Calculated properties

With PET-MAD-S 1.6 (machine-learned potential), we obtain for AuZn2 in Fm-3m a volume of 18.5 Å³/atom.
Calculations on trigonal Hf1 N6 Nb2 Zr3 in P3m1 with PBEsol yield a volume of 11.3 Å³/atom.
Calculations on rhombohedral Al2 La1 Lu1 O6 in R32 (-2.4% (0001) biaxial strain) with PET-MAD-S 1.6 (machine-learned potential) yield a volume of 10.0 Å³/atom.
With PBE, we obtain for tetragonal barium metatitanate (under an applied pressure of 5 GPa) a volume of 12.9 Å³/atom. As measured, BaTiO3 (P4mm) at ambient pressure has a volume of 12.86 Å³/atom (diffraction).